DFT results

r²SCAN run on HoPd2Pb (Fm-3m) finished: cell volume per atom = 19.8 A^3/atom
HSE06 run on tetragonal Mg6SbAsN2 (P4/mmm, No. 123) finished: cell volume per atom = 15.6 A^3/atom
LDA run on K2UZrO6 (Fm-3m) finished: cell volume per atom = 14.2 A^3/atom
r2SCAN+rVV10 run on tetragonal SbBO4 (I-4, No. 82) finished: cell volume per atom = 12.8 A^3/atom
PBEsol run on RhTe (Pm-3m) finished: cell volume per atom = 18.1 A^3/atom [experiment: RhTe (P63/mmc): volume = 19.51 Å³/atom (diffraction)]
r2SCAN+rVV10 run on tetragonal NaCuZnTe2 (I-4m2, No. 119) finished: cell volume per atom = 24.8 A^3/atom
r2SCAN+rVV10 run on tetragonal NaCrSe (P4/nmm, No. 129) finished: cell volume per atom = 20.0 A^3/atom
r2SCAN+rVV10 run on trigonal LuAlN2 (P3m1, No. 156) finished: cell volume per atom = 12.3 A^3/atom
r²SCAN run on hexagonal LaIr3Ga2 (P6/mmm, No. 191) finished: cell volume per atom = 17.7 A^3/atom
r²SCAN run on CuGaSnSe4 (I-4) finished: cell volume per atom = 25.1 A^3/atom
r²SCAN run on orthorhombic VO (Pmmn, No. 59) finished: cell volume per atom = 9.7 A^3/atom [experiment: VO (Fm-3m): volume = 8.57 Å³/atom (diffraction)]
r²SCAN run on cubic Nb6GaPb (Pm-3, No. 200) finished: cell volume per atom = 18.2 A^3/atom
r2SCAN+rVV10 run on CsI2F3 (Cmcm) finished: cell volume per atom = 29.3 A^3/atom
r2SCAN+D4 run on smirnite (Bi2O2(TeO3)) finished: cell volume per atom = 16.4 A^3/atom [experiment: volume = 16.48 Å³/atom (diffraction)]
r2SCAN+U run on tetragonal Li5VOF5 (P4/mmm, No. 123) finished: cell volume per atom = 8.7 A^3/atom
r2SCAN+rVV10 run on tetragonal LiBaTeF (P4/nmm, No. 129) finished: cell volume per atom = 24.3 A^3/atom
r2SCAN+rVV10 run on cubic MgZnO2 (F-43m, No. 216) finished: cell volume per atom = 11.7 A^3/atom
r²SCAN run on tetragonal Li2PdH3 (I4/mmm, No. 139) finished: cell volume per atom = 8.1 A^3/atom
r2SCAN+D4 run on β-HgO2 finished: cell volume per atom = 14.8 A^3/atom [experiment: volume = 14.62 Å³/atom (diffraction)]
r²SCAN run on monoclinic Na4O(O2) (P2/m, No. 10) finished: cell volume per atom = 14.6 A^3/atom
r2SCAN+rVV10 run on orthorhombic Cs2RbBiO4 (Pmmn, No. 59) finished: cell volume per atom = 25.2 A^3/atom
rev-vdW-DF2 run on rhombohedral Bi2TeI (R-3m, No. 166) finished: cell volume per atom = 37.6 A^3/atom
r²SCAN run on trigonal Y2O2Se (P-3m1, No. 164) finished: cell volume per atom = 17.3 A^3/atom
r²SCAN run on cubic NaYPdSn (F-43m, No. 216) finished: cell volume per atom = 20.5 A^3/atom